crystal	space group	case	theory	remark	volume [Å³/atom]	measured
ordered Ge0.375Si0.625	P3m1, No. 156	(0001) plane strained biaxially by -1.5%	DFT (LDA)	-	20	-
spinel cadmium thioindate	-	-	DFT-PBEsol	-	23	volume = 22.48 Å³/atom (diffraction)
PbSiP2	R3m, No. 160	pressure: 2 GPa	PBE+D3(BJ)	doubtful: the k-mesh, or the interpolation on it, may be too coarse	24	-
Ti7CN6	R-3m, No. 166	ε_[0001] = -1.2%, uniaxial	PET-OMat-S (machine-learned potential)	-	10	-